Simulation summary

Task: estimate the an optimally tuned hybrid with spin-orbit coupling result for Cu3Ga2Al9O18 (P-1).
Answer: calculated band gap 4.41 eV

Q: What does r2SCAN meta-GGA give for Mg2NBr (Pna21)?
A: The calculated band gap is 2.61 eV.

Q: What does r2SCAN+U give for KLiCu2Si4O10F2 (P-1)?
A: The calculated band gap is 2.70 eV.

Task: estimate the r2SCAN+rVV10 result for Mg3In4Se9 (C2).
Answer: calculated band gap 1.73 eV

Q: What does r2SCAN+rVV10 give for CuMg2AlTe4 (Pc)?
A: The calculated band gap is 2.10 eV.

Task: estimate the r2SCAN meta-GGA result for Sn7Nb12O44 (P-1).
Answer: calculated band gap 3.06 eV

Q: What does HSE06 hybrid DFT give for In9RhTe8 (R-3)?
A: The calculated band gap is 0.00 eV.

Task: estimate the r2SCANh result for W8Sb16O47Se (P1).
Answer: calculated band gap 2.20 eV

Task: estimate the vdW-DF-cx result for 3R-NbSe2 (R3m).
Answer: calculated band gap 0.00 eV
As measured, NbSe2 (P63/mmc) has a band gap of 0 eV (a metal, no gap).

Q: What does HSE06 hybrid DFT give for lithium disilicate (Li2Si2O5) (P2/c)?
A: The calculated band gap is 7.09 eV.

Q: What does HSE06 hybrid DFT give for Sm2Ti2O7 (Fd-3m) (remark: 4f levels left out)?
A: The calculated band gap is 4.49 eV.
In experiments on it, the optical gap is 3.8 eV (pyrochlore, powder, 298 K, direct, UV-visible absorption Tauc plot).

Q: What does DD-r2SCANH with spin-orbit coupling give for Sc2WO6 (P2/c)?
A: The calculated band gap is 5.20 eV.

Task: estimate the r2SCAN meta-GGA result for AcBi12Sc11O36 (P1).
Answer: calculated band gap 2.75 eV

Q: What does HSE06 hybrid DFT give for Li2In5As3Te4 (I-4m2)?
A: The calculated band gap is 1.23 eV.

Q: What does HSEsol give for CsZn2AlTe4 (Ima2)?
A: The calculated band gap is 2.91 eV.

Task: estimate the r2SCAN meta-GGA result for KAlSi2P4 (I-4m2).
Answer: calculated band gap 0.00 eV

Q: What does HSE06 hybrid DFT give for Rb3YIrO6 (R-3c)?
A: The calculated band gap is 2.20 eV.

Task: estimate the HSE06 hybrid DFT result for LiCu4Mg10In5Te20 (I-4).
Answer: calculated band gap 1.96 eV

Task: estimate the HSE06 hybrid DFT result for calcium gadolinium aluminate (CaGdAlO4) (Cmcm).
Answer: calculated band gap 4.93 eV
When CaGdAlO4 (I4/mmm) is measured, the band gap is 4.5 eV (single crystal).

Task: estimate the r2SCAN meta-GGA result for SmScSeS2 (Pna21) (remark: 4f levels left out).
Answer: calculated band gap 2.00 eV

Q: What does r2SCANh give for Ra3Si2Te2 (P2/c)?
A: The calculated band gap is 1.84 eV.

Task: estimate the HSE06 hybrid DFT result for Hf2Ni2SnGe (P-4m2).
Answer: calculated band gap 0.57 eV

Q: What does HSE06 hybrid DFT give for Li6Ba8Mg2NF23 (Imm2)?
A: The calculated band gap is 3.42 eV.

Q: What does r2SCAN meta-GGA give for ZnV2O6 (Cmce)?
A: The calculated band gap is 2.83 eV.
In experiments on ZnV2O6 (C2/m), the band gap is 2.09 eV (powder, diffuse reflectance).

Q: What does r2SCANh give for barium uranate (BaUO4) (Pbcm)?
A: The calculated band gap is 3.45 eV.

Q: What does GW (G₀W₀@r2SCAN) give for In2AsP (I-42d) (start: r²SCAN)?
A: The calculated band gap is 0.81 eV.

Task: estimate the r2SCAN meta-GGA result for Gd8Bi2O15 (P-3m1).
Answer: calculated band gap 2.82 eV

Q: What does HSE06 hybrid DFT give for Sr10V6O25 (P-6)?
A: The calculated band gap is 3.52 eV.

Task: estimate the DD-r2SCANH with spin-orbit coupling result for Cd3BeSe4 (P-43m).
Answer: calculated band gap 2.40 eV

Q: What does HSE06 hybrid DFT give for B6AsN4 (P-3)?
A: The calculated band gap is 0.00 eV.

Task: estimate the HSE06 hybrid DFT result for RhNbO4 (I41md).
Answer: calculated band gap 2.52 eV

Q: What does HSE06 hybrid DFT give for H6Si2C2O3 (C2)?
A: The calculated band gap is 7.18 eV.